DFT results

Ti3CN2 (P21/m) (-1% biaxial strain in the (001) plane) was studied in DFT-PBE, where its unit cell dimension a equals 5.189 Å, its lattice parameter b equals 2.991 Å, its cell parameter along the c axis equals 7.446 Å, its calculated density equals 5.277 g/cm3, its average nearest-neighbor distance equals 2.114 Å and its d_min(Ti–first shell) equals 2.105 Å.
SiSn (Pmma) (-3% uniaxial strain along [010]) was studied in DFT (LDA), where its unit cell dimension a equals 4.156 Å, its lattice parameter b equals 4.094 Å, its cell parameter along the c axis equals 6.056 Å, its calculated density equals 4.731 g/cm3, its average nearest-neighbor distance equals 2.484 Å and its d_min(Si–first shell) equals 2.416 Å.
Within DFT-PBEsol, TaOTe (Pmn21) (at 2.5 GPa) is found to have a unit cell dimension a of 3.533 Å, a lattice parameter b of 5.275 Å, a cell parameter along the c axis of 5.566 Å, a calculated density of 10.39 g/cm3, an average nearest-neighbor distance of 2.282 Å and a d_min(O–first shell) of 2.039 Å.
Y3Si6N11 (P4bm) (+1% biaxial strain in the (001) plane) was studied in DFT-PBEsol, where its unit cell dimension a equals 9.988 Å, its cell parameter along the c axis equals 4.830 Å, its calculated density equals 4.062 g/cm3, its average nearest-neighbor distance equals 1.818 Å, its d_min(Si–first shell) equals 1.687 Å and its longest Si–X distance (X = first-shell neighbor) equals 1.758 Å.
Within PBE+D3(BJ), beta-InSe is found to have a unit cell dimension a of 4.033 Å, a cell parameter along the c axis of 16.77 Å, a calculated density of 5.447 g/cm3, an average nearest-neighbor distance of 2.661 Å, a d_min(Se–first shell) of 2.661 Å and a longest Se–X distance (X = first-shell neighbor) of 2.661 Å. When it is measured, a = 4, c = 16.62 Å (powder, X-ray diffraction) and the density is 5.55 g/cm³ (hexagonal).
Within DFT-PBE, HfTi2NbN4 (Pmm2) (at 1.5 GPa) is found to have a unit cell dimension a of 3.075 Å, a lattice parameter b of 4.382 Å, a cell parameter along the c axis of 6.184 Å, a calculated density of 8.431 g/cm3, an average nearest-neighbor distance of 2.145 Å and a d_min(Nb–first shell) of 2.181 Å.
Ti7C3N4 (I4mm) (+1% biaxial strain in the (001) plane) was studied in DFT-PBEsol, where its unit cell dimension a equals 3.029 Å, its cell parameter along the c axis equals 29.62 Å, its calculated density equals 5.222 g/cm3, its average nearest-neighbor distance equals 2.105 Å, its d_min(Ti–first shell) equals 2.086 Å and its longest Ti–X distance (X = first-shell neighbor) equals 2.147 Å.
Within DFT-PBE, Ti6NbN7 (R-3m) is found to have a unit cell dimension a of 3.015 Å, a cell parameter along the c axis of 52.03 Å, a calculated density of 5.814 g/cm3, an average nearest-neighbor distance of 2.129 Å, a d_min(N–first shell) of 2.112 Å and a longest N–X distance (X = first-shell neighbor) of 2.207 Å.
Within DFT-PBEsol, HfW2MoN4 (P-6m2) (+1% uniaxial strain along [0001]) is found to have a unit cell dimension a of 2.865 Å, a cell parameter along the c axis of 11.67 Å, a calculated density of 13.98 g/cm3, an average nearest-neighbor distance of 2.173 Å, a d_min(Hf–first shell) of 2.276 Å and a longest Hf–X distance (X = first-shell neighbor) of 2.276 Å.
Within r2SCAN+D3(BJ), PtSeTe (P3m1) (+1% uniaxial strain along [1-100]) is found to have a unit cell dimension a of 3.930 Å, a cell parameter along the c axis of 5.075 Å, a calculated density of 9.895 g/cm3, an average nearest-neighbor distance of 2.604 Å, a d_min(Se–first shell) of 2.583 Å and a longest Se–X distance (X = first-shell neighbor) of 2.594 Å.
AlB3N4 (P-6m2) (at 2 GPa) was studied in rev-vdW-DF2, where its unit cell dimension a equals 2.634 Å, its cell parameter along the c axis equals 24.72 Å, its calculated density equals 2.582 g/cm3, its average nearest-neighbor distance equals 1.558 Å, its d_min(B–first shell) equals 1.521 Å and its longest B–X distance (X = first-shell neighbor) equals 1.521 Å.
Ge2SeTe (Pmn21) was studied in r2SCAN+rVV10, where its unit cell dimension a equals 3.976 Å, its calculated density equals 5.583 g/cm3, its average nearest-neighbor distance equals 2.638 Å, its d_min(Se–first shell) equals 2.541 Å and its longest Se–X distance (X = first-shell neighbor) equals 2.605 Å.
Within DFT-PBEsol, WMo3Ir2Pt2 (Pmm2) (+3.6% uniaxial strain along [010]) is found to have a unit cell dimension a of 4.398 Å, a lattice parameter b of 5.667 Å, a cell parameter along the c axis of 4.814 Å, a calculated density of 17.25 g/cm3, an average nearest-neighbor distance of 2.725 Å and a d_min(Mo–first shell) of 2.724 Å.
Within DFT-PBEsol, Ta5Ge3 (I4/mcm) (+1.2% biaxial strain in the (001) plane) is found to have a unit cell dimension a of 6.680 Å, a cell parameter along the c axis of 11.85 Å, a calculated density of 14.10 g/cm3, an average nearest-neighbor distance of 2.637 Å, a d_min(Ge–first shell) of 2.583 Å and a longest Ge–X distance (X = first-shell neighbor) of 2.962 Å. Measurements on unstrained Ta5Ge3 (α, tetragonal, I4/mcm) find a = 6.6, c = 12.01 Å.
chalcostibite CuSbS2 (-0.8% biaxial strain in the (001) plane) was studied in DFT-PBE, where its unit cell dimension a equals 6.085 Å, its lattice parameter b equals 3.803 Å, its cell parameter along the c axis equals 14.59 Å, its calculated density equals 4.908 g/cm3, its average nearest-neighbor distance equals 2.347 Å and its d_min(S–first shell) equals 2.293 Å. Experimentally, CuSbS2 (Pnma) has a = 6.016, b = 3.797, c = 14.499 Å (powder XRD, on the paper's own axes). Experimentally, unstrained CuSbS2 (chalcostibite, Pnma) has a density of 4.95 g/cm³.
Within DFT-PBE, IrCo2 (P3m1) (+0.5% uniaxial strain along [1-100]) is found to have a unit cell dimension a of 2.653 Å, a cell parameter along the c axis of 12.28 Å, a calculated density of 13.81 g/cm3, an average nearest-neighbor distance of 2.527 Å, a d_min(Co–first shell) of 2.459 Å and a longest Co–X distance (X = first-shell neighbor) of 2.653 Å.
Within rVV10, MnNBr (P-6m2) (at 2 GPa) (remark: not the ground state) is found to have a unit cell dimension a of 3.505 Å, a cell parameter along the c axis of 10.13 Å, a calculated density of 4.588 g/cm3, an average nearest-neighbor distance of 2.119 Å, a d_min(Mn–first shell) of 2.126 Å and a longest Mn–X distance (X = first-shell neighbor) of 2.662 Å.
Within DFT-PBEsol, CsCl-type ZrRu (at 2 GPa) is found to have a unit cell dimension a of 3.222 Å, a calculated density of 9.548 g/cm3, an average nearest-neighbor distance of 2.790 Å, a d_min(Ru–first shell) of 2.790 Å, a longest Ru–X distance (X = first-shell neighbor) of 2.790 Å and a (V − V0)/V0 of -0.969 %. In experiments on ZrRu (Pm-3m) at ambient pressure, a = 3.25 Å (diffraction).
Within DFT-r2SCAN, ScTaO4 (Pc) (-2% biaxial strain in the (010) plane) is found to have a unit cell dimension a of 4.935 Å, a lattice parameter b of 5.154 Å, a cell parameter along the c axis of 5.075 Å, a calculated density of 7.554 g/cm3, an average nearest-neighbor distance of 1.997 Å and a d_min(Sc–first shell) of 2.048 Å.
MgZnSn2O6 (R3) (-2.4% biaxial strain in the (0001) plane) was studied in DFT-PBEsol, where its unit cell dimension a equals 5.164 Å, its cell parameter along the c axis equals 14.39 Å, its calculated density equals 6.340 g/cm3, its average nearest-neighbor distance equals 2.017 Å, its d_min(Zn–first shell) equals 2.012 Å and its longest Zn–X distance (X = first-shell neighbor) equals 2.012 Å.
Within DFT-PBE, Ta2NbCrN4 (P3m1) (-0.75% biaxial strain in the (11-20) plane) is found to have a unit cell dimension a of 3.139 Å, a cell parameter along the c axis of 11.51 Å, a calculated density of 9.439 g/cm3, an average nearest-neighbor distance of 1.948 Å, a d_min(Cr–first shell) of 1.864 Å and a longest Cr–X distance (X = first-shell neighbor) of 1.935 Å.
Within PBE+D3(BJ), Hf3S4Se2 (P-3m1) (+1.5% biaxial strain in the (0001) plane) is found to have a unit cell dimension a of 3.692 Å, a cell parameter along the c axis of 17.49 Å, a calculated density of 6.611 g/cm3, an average nearest-neighbor distance of 2.576 Å, a d_min(Se–first shell) of 2.676 Å and a longest Se–X distance (X = first-shell neighbor) of 2.676 Å.
Within DFT-PBE, Ge5Si3 (P3m1) (+0.5% biaxial strain in the (0001) plane) is found to have a unit cell dimension a of 3.998 Å, a cell parameter along the c axis of 13.03 Å, a calculated density of 4.119 g/cm3, an average nearest-neighbor distance of 2.429 Å, a d_min(Si–first shell) of 2.416 Å and a longest Si–X distance (X = first-shell neighbor) of 2.442 Å.
Within DFT-PBEsol, TiCrO3 (R-3) is found to have a unit cell dimension a of 5.010 Å, a cell parameter along the c axis of 13.51 Å, a calculated density of 5.016 g/cm3 and an average nearest-neighbor distance of 1.971 Å.